Simulation summary

When zircon-type LuVO4 (space group I41/amd) (-1.5% biaxial strain in the (001) plane) is calculated with HSE06, the V/N is 12.6 Å³ per atom. In the lab, unstrained LuVO4 (I41/amd) shows a volume of 12.80 Å³/atom (298 K, diffraction).
When cubic NaLuRhSb (space group P-43m) is calculated with HSE06 (remark: doubtful: it includes the strain energy of another functional's geometry), the heat of formation is -0.60 eV/atom.
We ran HSE06 on GaAl4N2P3 (space group I-4m2) and found that its heat of formation is -0.73 eV/atom.
When cubic SrMn<sub>7</sub>O<sub>12</sub> (space group Im-3) (-1% biaxial strain in the (001) plane) is calculated with PBEsol, the V/N is 9.8 Å³ per atom.
We ran HSE06 on orthorhombic Hf<sub>4</sub>IrRhCo<sub>2</sub> (space group Amm2) (remark: doubtful: it includes the strain energy of another functional's geometry) and found that its heat of formation is -0.60 eV/atom.
When hexagonal CsPbGeO<sub>3</sub>F (space group P-6m2) is calculated with GW (G0W0 from r2SCAN), the calculated lowest direct bandgap is 4.777 eV.
When triclinic In<sub>12</sub>C<sub>2</sub>P<sub>3</sub>N (space group P1) (+2.4% biaxial strain in the (001) plane, other dimensions held) is calculated with HSE03, the calculated E<sub>g</sub> is 0.00 eV.
We ran SCAN on Hg3S2Se (space group P63mc) (at 2 GPa) and found that its calculated E<sub>g</sub> is 0.00 eV.